Crystal	Symmetry	Functional	Remark	Magnetic moment [μB/atom]	measured
LaNi3O6	C2/m	r2SCAN+U	-	0.00	-
tetragonal TlAgGeTe3	P4/mcc	r2SCAN	-	0.00	-
rhombohedral La4Sn3GeO14	R-3m	r2SCAN	-	0.00	-
monoclinic LiW2O4I2Br3	C2/c	r2SCAN+rVV10	-	0.00	-
AgGa2Si2AsP4	C2	r2SCAN	-	0.00	-
NH4K3Na3Tl3Be4InAlF22	P1	r2SCAN+rVV10	-	0.00	-
hexagonal Mg3AlO2	P63/mmc	r2SCAN	-	0.00	-
orthorhombic MnFe3O5	Cmcm	r2SCAN+U	the magnetic order is undecided	0.00	-
Th2Ge2NbN7	P-421m	HSE06	-	0.00	-
Be2SiP2Se	I-4m2	r2SCANh	-	0.00	-
hexagonal W3MoC3	P63mc	r2SCAN	-	0.00	-
tetragonal V2FeB2	P4/mbm	r2SCAN	-	0.00	-
Cd2SnSiAs4	I-4	r2SCAN+rVV10	-	0.00	-
tetragonal Nd2BiO2	I4/mmm	PBEsol	4f moments left out	0.00	-
orthorhombic Y4Pt4O13	Imm2	r2SCAN	-	0.00	-
orthorhombic CaBi4Ti4O15	Cmc21	HSE06	-	0.00	-
triclinic Zn16Zr15TiN32	P1	r2SCAN	-	0.00	-
Be3SeS2	Cc	HSE06	-	0.00	-
trigonal RuSiP3	P-31c	r2SCAN	-	0.00	-
cubic perovskite EuTiO3	-	r2SCAN	the magnetic order is undecided	0.00	EuTiO3 (I4/mcm): saturation moment per atom 1.386 μB (powder, in a saturating field, 1.3 K, saturation magnetisation above 1.4 T)
rhombohedral Ra3Ba3IrAu	R3	r2SCAN	-	0.00	-
trigonal Ge2Nb2N5	P-3m1	r2SCAN	the magnetic order is undecided	0.11	-
orthorhombic Na2CuVO4	Pmn21	HSE06	-	0.00	-
monoclinic Cs3NaRe2N6	Cc	r2SCAN	-	0.00	-
orthorhombic Cs4NbInP4	I222	HSE06	-	0.00	-
trigonal AlGeP	P3m1	r2SCAN	-	0.00	-
cubic In4AsTe3	Pm-3m	r2SCAN	-	0.00	-
TlCr3V2S8	Cm	r2SCAN	-	0.00	-
triclinic Na8CdPdSc4O12	P-1	r2SCAN+rVV10	-	0.00	-
tetragonal LiCa2SbO	P4/mmm	r2SCAN+rVV10	-	0.00	-
tetragonal Sc2Hf5N8	I4/mmm	r2SCAN	-	0.00	-
hexagonal Ni3CdGaGe	P-6m2	r2SCAN	-	0.00	-